Calculated properties

GaInAsSb [P3m1] by PET-OMat-S (machine-learned potential) (remark: without LO-TO splitting) → highest zone-center phonon 238 cm⁻¹
tetragonal MgMnNi4Au2N2 [I4/mmm] by PET-OMat-S (machine-learned potential) (remark: not the ground state; without LO-TO splitting) → highest zone-center phonon 580 cm⁻¹
tetragonal Hf4W [I4/m] by MACE-MPA-0 (machine-learned potential) (remark: without LO-TO splitting) → highest zone-center phonon 120 cm⁻¹
monoclinic Cu2CdSiSTe2Se [Cm] by PET-OMAD-S (machine-learned potential) (remark: without LO-TO splitting) → highest zone-center phonon 428 cm⁻¹
rhombohedral In3P2 [R-3m] by HSE06 (remark: without LO-TO splitting) → highest zone-center phonon 233 cm⁻¹
ScSb2Se2S2Br [C2/m] by rVV10 (remark: without LO-TO splitting) → highest zone-center phonon 275 cm⁻¹
tetragonal ordered CdSn0.5Si0.5As2 [I-4] by PBEsol (remark: without LO-TO splitting) → highest zone-center phonon 367 cm⁻¹
cubic LiTaIrAl [F-43m] by r²SCAN+D3(BJ) (remark: without LO-TO splitting) → highest zone-center phonon 465 cm⁻¹
trigonal Cd2B [P-3m1] by HSE06 (remark: without LO-TO splitting) → highest zone-center phonon 673 cm⁻¹
tetragonal MnFe2Ni3 [P4/mmm] by PBEsol (remark: without LO-TO splitting) → highest zone-center phonon 265 cm⁻¹
tetragonal ordered MoGe0.5Si1.5 [P4/mmm] by PBEsol (remark: without LO-TO splitting) → highest zone-center phonon 420 cm⁻¹
orthorhombic Ti2TaSi6 [C222] by PBEsol (remark: without LO-TO splitting) → highest zone-center phonon 407 cm⁻¹
In5AlP4As2 [P3m1], +0.8% biaxial strain in the (0001) plane by GFN1-xTB (tight binding) (remark: without LO-TO splitting) → highest zone-center phonon 405 cm⁻¹
orthorhombic ordered PbSnS0.5Se1.5 [Pmm2], +1.5% uniaxial strain along [010], other dimensions held by PBEsol (remark: without LO-TO splitting) → highest zone-center phonon 181 cm⁻¹
rhombohedral Ti2CoAl3 [R-3m] by PBEsol (remark: without LO-TO splitting) → highest zone-center phonon 546 cm⁻¹
monoclinic ordered Bi2Te2Se0.5S0.5 [P2/m], on the lattice of Sn4Te4SeS by r²SCAN+rVV10 (remark: without LO-TO splitting) → highest zone-center phonon 195 cm⁻¹
tetragonal Si3Ge2Sn [I-4m2], -3.6% uniaxial strain along [001], other dimensions held by PBEsol (remark: without LO-TO splitting) → highest zone-center phonon 469 cm⁻¹
tetragonal LuHfTaO6 [P4_2nm] by MACE-MPA-0+D3(BJ) (machine-learned potential) (remark: without LO-TO splitting) → highest zone-center phonon 811 cm⁻¹
elpasolite cesium sodium yttrium fluoride by PBEsol (remark: without LO-TO splitting) → highest zone-center phonon 469 cm⁻¹; vs experimental value: highest zone-centre phonon 468 cm⁻¹
orthorhombic ordered CsSnCl2.5I0.5 [Amm2] by HSE06 (remark: without LO-TO splitting) → highest zone-center phonon 259 cm⁻¹
orthorhombic tantalum pentoxide [Pmmn], -3% uniaxial strain along [010] by PBEsol (remark: without LO-TO splitting) → highest zone-center phonon 1038 cm⁻¹
tetragonal Co4Rh [I4/m], -1% biaxial strain in the (001) plane by PBEsol (remark: without LO-TO splitting) → highest zone-center phonon 255 cm⁻¹
SrHg2In2 [I4/mmm] by PBEsol (remark: without LO-TO splitting) → highest zone-center phonon 129 cm⁻¹
trigonal MgSrAu2Zn2 [P-3m1] by PET-OMat-S (machine-learned potential) (remark: without LO-TO splitting) → highest zone-center phonon 200 cm⁻¹
monoclinic cobalt diarsenide [P2_1/c], +1% uniaxial strain along [010] by PBEsol (remark: without LO-TO splitting) → highest zone-center phonon 327 cm⁻¹
tetragonal Cu3Sc3SiSe8 [P-4], -3.6% biaxial strain in the (001) plane by HSE06 (remark: without LO-TO splitting) → highest zone-center phonon 418 cm⁻¹
PbCdSn2Se4 [P2/m], +1.6% biaxial strain in the (001) plane, other dimensions held by r2SCAN (remark: without LO-TO splitting) → highest zone-center phonon 148 cm⁻¹
orthorhombic ordered Cd0.25Zn0.75Te0.25S0.25Se0.5 [Amm2] by SevenNet-0 (machine-learned potential) (remark: without LO-TO splitting) → highest zone-center phonon 223 cm⁻¹
Li5NBr2 [Immm], at 8 GPa by PBEsol (remark: without LO-TO splitting) → highest zone-center phonon 788 cm⁻¹
rhombohedral Pb3Sc4O9 [R-3] by HSE06 (remark: without LO-TO splitting) → highest zone-center phonon 743 cm⁻¹
L10 iron platinum [P4/mmm] by r2SCAN (remark: without LO-TO splitting) → highest zone-center phonon 239 cm⁻¹
orthorhombic Sr2IrPtIn4 [Amm2] by PET-OMat-S (machine-learned potential) (remark: without LO-TO splitting) → highest zone-center phonon 144 cm⁻¹